Simulation summary

According to HSE06, Li₂AgF₆ (C2/m) has a calculated Eg^dir of 2.24 eV and a volumetric mass density of 4.00 g cm⁻³. According to PBE, NdPdSn (P-62m) (remark: 4f levels left out) has a calculated energy gap of 0.00 eV. At the HSE06 level, TlAuSe₂ (P4/mbm) shows an average volume per atom of 28.4 Å³ per atom. At the the Hubbard-I limit (on PBEsol, with multiplets scaled to measurement) level, SmGa₃Al (I4̄m2) shows an unoccupied 4f level position (EF = 0) of 0.47 eV and a rare-earth valence (Hubbard-I) of 3.